{"formula": "AsFSrZn", "sg": "P4/nmm", "xc": "r²SCAN", "electronic part of the relative permittivity at the r²SCAN level": 6.84}
{"formula": "EuOs4P4Sr", "sg": "P4/mmm", "xc": "r²SCAN", "cell volume per atom [Å^3/atom]": 18.2}
{"formula": "CoGaNi2", "sg": "I4/mmm", "xc": "r²SCAN", "density [g cm⁻³]": 9.11, "E_compound − E_competing phases [meV per atom]": 65, "E_coh [eV per atom]": 4.40, "N(EF) [per eV per atom]": 0.37}
{"formula": "Sm7Ag33In8", "sg": "R3m", "xc": "r²SCAN", "ΔHf [eV per atom]": -0.22}
{"formula": "Br6Cs2GaY", "sg": "Fm-3m", "xc": "HSE", "calculated band gap [eV]": 3.79}
{"formula": "KNb3O4F2", "sg": "C2", "case": "no spin", "xc": "r²SCAN", "cell volume per atom [Å^3/atom]": 15.3}
{"formula": "SnTe3Tl4", "sg": "I4/mcm", "measured": "volume = 31.84 Å³/atom (diffraction)", "xc": "r²SCAN", "cell volume per atom [Å^3/atom]": 32.8}
{"formula": "BaBiK", "sg": "P4/nmm", "xc": "r²SCAN", "cell volume per atom [Å^3/atom]": 51.8}
{"formula": "Li2MgS2", "sg": "P-3m1", "xc": "HSE", "calculated direct gap Eg^dir [eV]": 4.89, "density [g cm⁻³]": 2.13}
{"formula": "VZn3Ga3", "sg": "R-3m", "xc": "r²SCAN", "magnetic moment [Bohr magnetons per atom]": 0.00}
{"formula": "SrSbAs", "sg": "Cmcm", "xc": "r²SCAN+rVV10", "magnetic moment [Bohr magnetons per atom]": 0.00}
{"formula": "CdO8Se2Sr", "sg": "P321", "xc": "r²SCAN", "density [g cm⁻³]": 4.26, "E_coh [eV per atom]": 3.92}